Simulation summary

| crystal | symmetry | system | functional | remark | result | lab value |
|---|---|---|---|---|---|---|
| cubic Rb2ZnHgF6 (rubidium zinc mercury fluoride) | Fm-3m | - | PET-MAD-S 1.6 (machine-learned potential) | - | isotropic shear modulus μ (Hill approximation) 23.48 GPa; Hill Young's modulus EH 63.23 GPa; c11 110.7 GPa; c12 47.66 GPa; c44 19.25 GPa; VRH Poisson's ratio 0.346 | - |
| trigonal TiSn3SSe7 | P3m1 | at 1 gigapascals | HSE06+D3(BJ) | - | calculated minimum direct band gap 0.962 eV | - |
| Al4W2Mo3 | P-3m1 | - | PBEsol | - | density of electronic states g(E) within roughly 0.2 eV on either side of the Fermi level 0.896 states/eV per atom | - |
| tetragonal intermetallic TaNb6 | I4/mmm | - | PET-MAD-S 1.6 (machine-learned potential) | - | incompressibility 110 GPa | - |
| orthorhombic BaAuO2 (barium gold oxide) | Cmmm | - | SevenNet-0 (machine-learned potential) | - | lowest zone-center optical phonon frequency (negative if imaginary) 19.85 1/cm | - |
| tetragonal intermetallic Fe7Pb | I4/mmm | - | LDA | - | cell volume per atom 11.9 Å³/atom | - |
| Mn4Fe3Ni | I4/mmm | - | rVV10 | - | total magnetic moment per atom 1.73 μ_B/atom | - |
| rhombohedral intermetallic Sc4Co2Cu | R-3m | - | GAM | doubtful: it relaxed to a cell whose proportions differ from the given one's by over 8% | density of electronic states g(E) within roughly 0.2 eV on either side of the Fermi level 1.015 states/eV per atom | - |
| trigonal Hf4TiS5Se5 | P3m1 | - | PET-MAD-S 1.6+D3(BJ) (machine-learned potential) | - | cell volume per atom 23.1 Å³/atom | - |
| cubic RbVBr6 (rubidium vanadium bromide) | F-43m | - | r2SCAN | doubtful | hole conductivity effective mass (directional harmonic mean) 1.266 m₀ | - |
| cubic Hf6MoSi (hafnium molybdenum silicide) | Pm-3 | - | HSE06 | - | density of electronic states g(E) within roughly 0.2 eV on either side of the Fermi level 1.183 states/eV per atom | - |
| cubic ZrRuFeSi (zirconium ruthenium iron silicide) | F-43m | - | SevenNet-0 (machine-learned potential) | without LO-TO splitting | maximum zone-center phonon frequency (no LO-TO splitting) 268 1/cm | - |
| Hf4AgIn3 | I4/mmm | +2% biaxial strain in the (100) plane | PBEsol | - | cell volume per atom 20.5 Å³/atom | - |
| rosiaite-type NiSb2O6 | - | at 6 gigapascals | r2SCAN | - | total magnetic moment per atom 0.22 μ_B/atom | - |
| tetragonal Mn6ZnSiN2 | P4/mmm | - | HSE06 | - | total magnetic moment per atom 1.57 μ_B/atom | - |
| monoclinic H3PSe4 | Cm | - | r²SCAN+D3(BJ) | - | calculated density 3.212 g/cc; average nearest-neighbor distance ⟨dNN⟩ 1.658 Å; lattice parameter c 5.579 Å; lattice angle β of the conventional cell 120.6 °; mean first-shell distance at the Se site 1.658 Å | - |
| orthorhombic intermetallic TaV3Pt4 | Pmm2 | - | PET-OMat-S (machine-learned potential) | - | formation energy -0.46 eV atom⁻¹ | - |
| monoclinic C22H8NiO6S12 | P2_1/c | at 3 gigapascals | rVV10 | doubtful: the cell isn't fully relaxed | cell volume per atom 12.5 Å³/atom | C22H8NiO6S12 (P21/c) at ambient pressure: volume 14.38 Å³/atom (290 K, diffraction) |
| tetragonal Hf2MnCdC (hafnium manganese cadmium carbide) | P4/mmm | - | PBEsol+DMFT | - | maximum PM-phase persistent d-shell moment 0.564 μB; instantaneous d-shell moment (maximum over sites) 2.034 μB; QP mass enhancement 1.414 | - |
| monoclinic Sr2BiNbO6 (strontium bismuth niobium oxide) | C2/m | - | HSE06+BSE | - | refractive index at λ = 589 nm from the Bethe–Salpeter equation 2.597 | - |
| monoclinic SrMg4O5 (strontium magnesium oxide) | C2/m | ε_biax = +4.5% in the (001) plane | HSE06 | - | calculated energy band gap 4.98 eV | - |
| orthorhombic La2NiCuSi4 (lanthanum nickel copper silicide) | Amm2 | - | r2SCAN | - | cell parameter a 4.101 Å; unit-cell parameter b 4.249 Å; lattice parameter c 16.81 Å; calculated density 5.810 g/cc; average nearest-neighbor distance ⟨dNN⟩ 2.555 Å | - |
| MAX-phase Zr2InN | - | ε_biax = +0.8% in the (0001) plane | HSE06 | - | density of electronic states g(E) within roughly 0.2 eV on either side of the Fermi level 0.345 states/eV per atom; energy relative to the unstrained structure 1.558 meV per atom; average of the two in-plane principal stresses (tension taken as positive) 2.025 GPa | - |
| monoclinic Y2InGaAl3P7 | Cm | - | PBEsol | - | calculated energy band gap 1.21 eV | - |